Simulation summary

DFT-r2SCAN gives BaMg₄Ag in Pmma a K_0 of 30 GPa. DFT-HSE06 gives Cu₂ZnGeTe₂S₂ in C2 a cell volume per atom of 22.8 Å³/atom. DFT-r2SCAN gives Al2CO in R-3m a cell volume per atom of 9.9 Å³/atom. perturbation theory (r2SCAN) gives BiIrS in P213 a high-frequency dielectric constant ε_∞ used in the AMSET calculation of 19.2. r2SCAN+rVV10 predicts that the (0001) surface of Bi2Te3 in R-3m has a surface energy per unit area of 0.15 J m-2. r2SCAN+U gives orthoferrite SmFeO3 in Pnma (remark: 4f moments left out) a maximum local magnetic moment of 3.93 μB, a μ_0M of 0.00 T and an energetic preference for ferromagnetism over the lowest-lying alternative ordering of -218 meV per magnetic atom. In experiments on it, the saturation magnetisation is 0.0084 T (orthoferrite, weak net moment). r2SCAN+rVV10 predicts that MgAs₂ in C2/m has a cell volume per atom of 20.5 Å³/atom. optB86b-vdW gives CdCN2 in R-3m a cell volume per atom of 13.2 Å³/atom. Experiment gives CdCN2 (R-3m) a volume of 13.10 Å³/atom (diffraction). Boltzmann equation in r2SCAN+rVV10 predicts that MoTeSe in P-3m1 has an off-diagonal fraction κ_OD/κ_L at 300 K (BTE, r2SCAN) of 0.15 % and a mean relative spectral width of the phonon modes at 300 K from Boltzmann transport theory at the r²SCAN level of 0.40 %. DFT-r2SCAN gives Ag8Al in I4/mmm a net magnetization of 0.00 μB/atom. phonons alone in PBEsol, at 300 K, with spin-orbit coupling predicts that HgSb₂ in P3̄m1 has an intrinsic (phonon-limited) resistivity ρ_e-ph at T = 300 K with spin-orbit coupling (SOC) of 22.80 micro-ohm cm and a conduction-electron mean free path at 300 K with spin-orbit effects included of 7.5 nm. r2SCAN+U gives Li₃FeV₄O₁₂ in C2 a calculated density of 3.42 g cm⁻³ and a ΔE vs. competing phases of 42 meV atom⁻¹. G0W0 from r2SCAN, with spin-orbit coupling where it matters, averaged at 300 K, over all directions predicts that ScInTe3 in R3m (start: r²SCAN, carriers: holes) has a G₀W₀ mean hole effective mass m_h* of 0.404 m_0. DFT-PBEsol predicts that Sr₃Se₂S in Cc (temperature: 300, grain: 20) has a maximum directional κ_lat at T = 300 K from the phonon BTE with PBEsol force constants of 2.49 W/(m K), an orientation-averaged κ_ph at 300 K with all elements monoisotopic, from PBEsol Boltzmann transport of 2.37 W/(m K), a τ_4ph⁻¹/τ_tot⁻¹ of heat-carrying modes (300 K, BTE, PBEsol) of 10.0 %, a MFP above which phonons contribute half of κ_L at 300 K from the Boltzmann transport equation with PBEsol of 11.1 nm, a phonon thermal conductivity in the a direction at 300 K from the BTE with PBEsol force constants of 2.39 W/(m K) and a b-axis lattice thermal conductivity κ_lat at 300 K (PBEsol, phonon BTE) of 2.19 W/(m K). DFT-r2SCAN gives HfNi₂Si₃ in I4/mmm a calculated density of 7.65 g cm⁻³, a ΔE vs. competing phases of -4 meV atom⁻¹, an E_coh of 5.61 eV/atom and a N(E_F) of 0.30 per eV per atom. G0W0 from r2SCAN gives AuGeTe in P2₁3 (start: r²SCAN) a hot-electron lifetime at 2 eV (G0W0) of 8.1 fs, an electron λ_inel (2 eV, G₀W₀) of 3.1 nm, a G0W0 hole lifetime at 2 eV of 6.6 fs, a hole IMFP at 2 eV (G0W0) of 3.1 nm and an electron λ_inel (5 eV, G₀W₀) of 1.23 nm. r2SCAN, harmonic gives CaWN₃ in C2/m a lowest zone-centre optical mode frequency calculated with r2SCAN (negative if imaginary) of 86 1/cm, a highest q = 0 phonon frequency from the analytic part of the r2SCAN dynamical matrix of 1293 1/cm, a r2SCAN frequency of the softest cell-doubling mode (imaginary shown as negative) of 34 1/cm, a largest imaginary phonon frequency (r2SCAN, given as negative, 0 if none) of 0 1/cm, a r²SCAN maximum phonon frequency ω_max of 1305 1/cm and a mean phonon wavenumber at the r²SCAN level of 404 1/cm. rev-vdW-DF2 predicts that Mg₂In₂S₅ in P3̄m1 has a calculated density of 3.60 g cm⁻³ and a ΔE vs. competing phases of 27 meV atom⁻¹. DFT-r2SCAN gives Zr4CN in I41md a cell volume per atom of 16.6 Å³/atom. r2SCAN with independent particles and G0W0's gap, at long wavelengths predicts that ordered Ge₀.₂₅Si₀.₇₅ in I4̄2d has a static birefringence Δn (IPA) of 0.005 and a static refractive index in the independent-particle approximation of 3.35. the bands' velocities (r2SCAN, with PBEsol's spin-orbit correction) predicts that Y₃P₂Te in P3̄m1 has a plasma frequency (r2SCAN, with any SOC correction) of 3.38 eV. r2SCAN+U predicts that SrCaMn(PO4)2 in P-1 has a K_0 of 80 GPa. DFT-r2SCAN predicts that NaGeTaO₅ in C2/c has a mean refractive index change per unit pressure of 3.07 10⁻³ per GPa, a maximum stress-optic coefficient of 10.28 per TPa, a maximum M_2 (longitudinal acoustic mode) of 3.30 10⁻¹⁵ s³/kg and a max. Brillouin FOM (n⁷p²/ρv) of 106.8 10⁻⁹ m² s/kg. DFT-r2SCAN predicts that InGeTe₃ in R3̄ has a formation enthalpy of -0.28 eV/atom. r2SCAN+rVV10 predicts that AsTe₃ in R3̄m has a cell volume per atom of 28.4 Å³/atom. an optimally tuned hybrid with spin-orbit coupling predicts that Ca₂CuZn₂P₃ in P6₃/mmc has a calculated bandgap of 0.86 eV. r2SCAN+rVV10 gives Zr₅Se₈ in Cm a calculated density of 5.89 g cm⁻³, a ΔE vs. competing phases of 78 meV atom⁻¹, an E_coh of 5.48 eV/atom and a N(E_F) of 0.45 per eV per atom. the bands' velocities (r2SCAN, with PBEsol's spin-orbit correction) gives Re₂C in P6₃/mmc a plasma frequency (r2SCAN, with any SOC correction) of 6.04 eV. ensemble Monte Carlo (on r2SCAN's valleys corrected by HSE06) gives AlGeP in P3m1 an electron drift velocity v_d (E = 100 kV/cm, T = 600 K) of 0.62 10⁷ cm/s. DFT-r2SCAN predicts that NbV₂C₂ in R3̄m has a calculated density of 6.53 g cm⁻³, a ΔE vs. competing phases of 64 meV atom⁻¹, an E_coh of 6.77 eV/atom and a N(E_F) of 0.49 per eV per atom. r2SCAN with the gap of HSE06, with independent particles gives Gd₂Mo₄O₁₅ in P1̄ a film extinction coefficient at 248 nm of 0.32 and an optical constant n of the film at a wavelength of 248 nm of 2.71. DFT-r2SCAN gives CdRh2S4 in Fd-3m a lattice thermal conductivity along the a axis at 300 K from the Boltzmann transport equation with r2SCAN of 17.61 W/(m K), a lattice thermal cond. κ_latt ∥ b (T = 300 K, r2SCAN, Boltzmann eq.) of 17.61 W/(m K), a κ_ph ∥ c (300 K, BTE, r2SCAN) of 17.61 W/(m K), a phonon mean free path at 50% cumulative lattice thermal conductivity at 300 K (BTE, r2SCAN) of 133.2 nm, a lattice contribution to the thermal conductivity at 300 K (directional average, single isotope per element, r2SCAN + BTE) of 18.05 W/(m K) and a relative weight of four-phonon processes in the scattering of heat-conducting phonons at 300 K (r2SCAN Boltzmann transport) of 6.0 %.